Calculated properties

- monoclinic Cd2Ge2P3As in No. 5: r²SCAN+rVV10 electron effective mass m* 0.08 m_e
- (0 1 0)-oriented orthorhombic TaRhP surface in No. 62, 5.6-Å-thick slab: PBEsol density of electronic states g(E) within roughly 0.2 eV on either side of the Fermi level 0.743 states/eV per atom
- orthorhombic Cr4AlB6 in No. 65, substitutional In impurity at the Al site, 1/4 substitution: MS0 (remark: doubtful: it includes the strain energy of another functional's geometry) substitution energy E_sub 2.0 eV
- (0 1 0)-oriented orthorhombic Ag2Te3 surface in No. 71, 8.7-Å-thick slab: HSE06 (remark: doubtful: it includes the strain energy of another functional's geometry) surface energy σ 0.4 J/m2
- rhombohedral Ti2AlC in No. 160, substitutional Zr impurity at the Ti site (site 1 of 2), 1/14 substitution: r2SCAN unit-cell parameter a 3.071 Å, c-axis length 20.75 Å, average distance from the dopant site to its 3 nearest neighbors 2.230 Å, change in average atomic volume 1.873 %
- orthorhombic ordered In0.25Ga0.75N in No. 25, neutral N vacancy (next to 2 Ga and 2 In), supercell of 32 atoms: DD-RSH-CAM (remark: doubtful: the moment doesn't fit the electron count, so bands are partly filled on this k-mesh) computed largest spacing between adjacent energy levels near the Fermi level 2.231 eV, computed energy separation between the highest filled and lowest empty states 0.000 eV, total spin magnetic moment of the cell 0.750 Bohr magnetons, max. atomic spin moment ms 0.041 Bohr magnetons [experiment: In0.25Ga0.75N (alloy, P63mc): band gap 2.55 eV (film, 105 nm, 295 K, optical transmission)]
- KBrF4 in I4/mcm, neutral F vacancy, 24-atom cell, from the pure elements: LDA (remark: doubtful: it includes the strain energy of another functional's geometry) E_form 3.0 eV
- MnAs2F12, neutral F vacancy (site 5 of 6) in a sheet, 45-atom cell: LDA+U total spin magnetic moment of the cell 14 Bohr magnetons, max. atomic spin moment ms 4.554 Bohr magnetons
- SrPdPO5 in C2/c, Ag substituting for Pd, 1 in 4: PBEsol (remark: doubtful: a missing or small moment may come from starting with too little spin, or none) density of electronic states g(E) within roughly 0.4 eV on either side of the Fermi level 0.267 states/eV per atom
- hexagonal NbMoAlC in No. 186, substitutional vanadium impurity at the Mo site, 1/8 substitution: HSE06 density of electronic states g(E) within roughly 0.4 eV on either side of the Fermi level 0.335 states/eV per atom
- orthorhombic Fr8HfZrTe8 in No. 38: vdW-DF2 (remark: doubtful: it includes the strain energy of another functional's geometry) ΔE_mix vs. I-42m Fr4HfTe4 and I-42m Fr4ZrTe4 0.443 meV per atom
- orthorhombic ordered Ga0.375Al0.625P in No. 38, neutral interstitial H, 32-site supercell, all Δμ = 0 relative to the elemental phases: HSE06 (remark: doubtful: it includes the strain energy of another functional's geometry) E_form 2.1 eV
- trigonal In5AlP5Sb in No. 156, neutral Al vacancy, supercell of 48 atoms: r²SCAN+D3(BJ)-ATM (remark: doubtful: the moment doesn't fit the electron count, so bands are partly filled on this k-mesh) computed energy separation between the highest filled and lowest empty states 0.000 eV
- tetragonal CrMn2Co in No. 123: MACE-MPA-0 (machine-learned potential) cell volume per atom 12 A^3/atom
- (0 1 0)-oriented orthorhombic ZrCoGe surface in No. 62, 9.7-Å-thick slab: r²SCAN+rVV10 WF 4.4 eV
- Cu2ZnSiS4 in Pc, Ga substituting for Si, 1 in 4: PBEsol substitution energy E_sub 0.4 eV
- rhombohedral LiMgH3 in No. 148, substitutional Zn impurity at the Li site, 1/8 substitution: B1WC (remark: doubtful: the moment doesn't fit the electron count, so bands are partly filled on this k-mesh) computed largest spacing between adjacent energy levels near the Fermi level 2.977 eV, computed energy separation between the highest filled and lowest empty states 0.000 eV, total spin magnetic moment of the cell 0.750 Bohr magnetons, max. atomic spin moment ms 0.199 Bohr magnetons
- rhombohedral NaBS2 in No. 167, substitutional As impurity at the S site (2-fold site), 1/24 substitution: PBEsol substitution energy E_sub 2.7 eV
- (1 0 0)-oriented monoclinic Ta2Pd4Au3 surface in No. 12, 8.4-Å-thick slab: HSE06 density of electronic states g(E) within roughly 0.2 eV on either side of the Fermi level 0.287 states/eV per atom
- La2ScAlO6 in R3, neutral Al interstitial, 30-atom cell: r2SCAN (remark: doubtful) total spin magnetic moment of the cell 0.281 Bohr magnetons, max. atomic spin moment ms 0.071 Bohr magnetons
- (1 0 0)-oriented tetragonal LaNi4In6 surface in No. 121, 10.0-Å-thick slab: PET-OMat-S (machine-learned potential) surface energy σ 1.2 J/m2
- (1 1 0)-oriented tetragonal NbW2Ge2Si4 surface in No. 107, 6.9-Å-thick slab: PBEsol surface energy σ 2.3 J/m2
- tetragonal Ti2Ag in No. 139: BEEF-vdW computed electronic band gap 0.0 eV
- ScRu2Bi, (110) thin film, ca. 9 Å thick, outermost ruthenium exchanged for copper: PBEsol average nearest-neighbor distance 2.729 Å, distance between the outermost atomic planes 7.279 Å, shortest interatomic distance between a substituted site and the remainder of the film 2.676 Å
- tetragonal CaZn2GaSi in No. 119: HSEsol computed electronic band gap 0.0 eV
- triclinic IrPtNi4Al6 in No. 1, substitutional Hg impurity at the Al site (site 4 of 6), 1/18 substitution: PBEsol substitution energy E_sub 2.1 eV
- Pd3In2S2 in R-3m, N substituting for S, 1 in 8: r2SCAN unit-cell parameter a 5.767 Å, c-axis length 13.55 Å, average distance from the dopant site to its 3 nearest neighbors 2.044 Å, change in average atomic volume -1.843 %
- trigonal Mn2FeC6N6 in No. 162, neutral Mn vacancy, supercell of 30 atoms: DD-r²SCANH (remark: doubtful) computed largest spacing between adjacent energy levels near the Fermi level 2.707 eV
- (10-11)-oriented AlB2-type MgB2 surface in No. 191, 6.3-Å-thick slab: LDA density of electronic states g(E) within roughly 0.2 eV on either side of the Fermi level 0.380 states/eV per atom
- B1 InP, substitutional Ge impurity at the P site, 1/16 substitution: r2SCAN density of electronic states g(E) within roughly 0.4 eV on either side of the Fermi level 0.441 states/eV per atom
- TaW4Mo in P21/m, neutral W-on-Mo antisite, 24-atom cell: PBEsol density of electronic states g(E) within roughly 0.4 eV on either side of the Fermi level 0.413 states/eV per atom
- (1 0 0)-oriented monoclinic Ca3Hf2TaN6 surface in No. 12, 6.9-Å-thick slab: HSE06 WF 1.5 eV